* Sc5Ag4Al in P4/mmm: DFT (LDA) cell volume per atom 19 Å³/atom
* YC (yttrium monocarbide) in #63: hybrid DFT (HSE06) cell volume per atom 16 Å³/atom
* Ba2UP2O10 in #12, +2.25% biaxial strain in the (100) plane: hybrid DFT (HSE06) cell volume per atom 16 Å³/atom; vs experimental value: unstrained Ba2UP2O10 (C2/m): volume 15.35 Å³/atom (293 K, diffraction)
* CoPt2In3 in #164: DFT-PBEsol cell volume per atom 17 Å³/atom
* TiIrCu4 in #216, +2.4% biaxial strain in the (001) plane: DFT (r2SCAN) cell volume per atom 13 Å³/atom
* Rh7Zn in #225: BLYP cell volume per atom 15 Å³/atom
* Ni2Cu3In5 in #156: DFT-PBEsol cell volume per atom 17 Å³/atom
* Cu7Ag in Fm-3m: DFT-PBEsol cell volume per atom 12 Å³/atom
* ZrNiSi in #186: PET-OMat-S (machine-learned potential) cell volume per atom 15 Å³/atom
* ordered Fe3Sn0.5Si0.5 in #123, +1.2% uniaxial strain along [110]: DFT-PBEsol cell volume per atom 12 Å³/atom
* Li3NbS2Se2 in #35, -0.8% biaxial strain in the (100) plane: hybrid DFT (HSE06) cell volume per atom 29 Å³/atom
* Ga7N2As3Sb2 in #160, at 1 GPa: PET-OMAD-S (machine-learned potential) cell volume per atom 20 Å³/atom
* Sr2Pt3CuSn4 in #115: DFT (r2SCAN) cell volume per atom 23 Å³/atom
* ordered LiCNSe0.5S0.5 in #1, P1 order with 56% unlike pairs: hybrid DFT (HSE06) cell volume per atom 22 Å³/atom
* UVC2 in #62: PET-OMat-S (machine-learned potential) cell volume per atom 12 Å³/atom
* Hf3SSeTe4 in #156, at 6 GPa: rev-vdW-DF2 cell volume per atom 24 Å³/atom
* Rb2TeAt6 in I4/m: DFT (r2SCAN) cell volume per atom 48 Å³/atom
* Ga4NAs2P in #160, at 7.5 GPa: DFT-PBEsol cell volume per atom 18 Å³/atom
* YGaF6 in #225: DFT (LDA) cell volume per atom 16 Å³/atom
* CrPt4 in P-1, -2.4% biaxial strain in the (100) plane: MACE-MPA-0 (machine-learned potential) cell volume per atom 15 Å³/atom
* Pb2ZrO4 in #139, at 12 GPa: DFT (LDA) cell volume per atom 14 Å³/atom
* ZrTaV6 in #38: DFT-PBEsol cell volume per atom 15 Å³/atom
* ordered BaLaCuSe1.5S1.5 in #6: PET-MAD-S 1.6+D3(BJ) (machine-learned potential) cell volume per atom 27 Å³/atom
* Au2CuSn in Fm-3m, at 4 GPa: rSCAN cell volume per atom 17 Å³/atom